| Crystal | Symmetry | System | Method | Remark | Result | experiment |
|---|---|---|---|---|---|---|
| zinc-blende AlP | F-43m, no. 216 | +3.6% strain applied along the [111] axis | DFT (r2SCAN) | - | lowest q = 0 optical phonon frequency ν_opt (minus sign if imaginary) 416.6 cm⁻¹; orientationally averaged electronic relative permittivity εr,∞ 7.384; mean long-wavelength refractive index 2.717; optical anisotropy Δn (ne − no) 0.052 | unstrained AlP (sphalerite, F-43m): electronic permittivity 7.5 (derived from refractive index measurements); unstrained AlP (zincblende, F-43m): refractive index 3 (at 500 nm) |
| TlYTe2 | R3m, no. 160 | - | hybrid DFT (HSE06) | - | calculated density 6.466 g/cm3; average nearest-neighbor distance 3.190 Å; cell parameter a 4.421 Å; c 24.97 Å; mean Y-site bond distance (CN = 6) 3.093 Å | TlYTe2 (monoclinic): density 6.7 g/cm³ (X-ray density) |
| LiNbOsSn | F-43m, no. 216 | - | DFT (LDA) | without LO-TO splitting | highest-frequency Γ mode without LO–TO splitting 410 cm⁻¹ | - |
| Ge8Si7C | R3m, no. 160 | - | DFT-PBEsol | - | lowest q = 0 optical phonon frequency ν_opt (minus sign if imaginary) 40.47 cm⁻¹ | - |
| AuSiAs | R3m, no. 160 | +3% strain applied along the [11-20] axis | DFT (r2SCAN) | - | strain energy 6.122 meV/atom; uniaxial tensile stress (negative in compression) 2.811 GPa | - |
| Heusler TiRu2Sn | Fm-3m | - | DFT-PBEsol | - | ν_VRH 0.282; longitudinal sound speed in the polycrystalline material 6.151 km s⁻¹; polycrystalline transverse sound velocity 3.389 km s⁻¹; θD from the mean sound velocity 455.5 K | - |
| zinc-blende CdTe | - | [001], [110] shear strain component = +4.5% | DFT-PBEsol | without LO-TO splitting | highest-frequency Γ mode without LO–TO splitting 142 cm⁻¹ | unstrained CdTe (F-43m): highest zone-centre phonon 141 cm⁻¹ (Raman scattering) |
| cubic perovskite MgTlF3 | - | at p = 2 GPa | DFT (r2SCAN) | - | static relative permittivity 13.7 | - |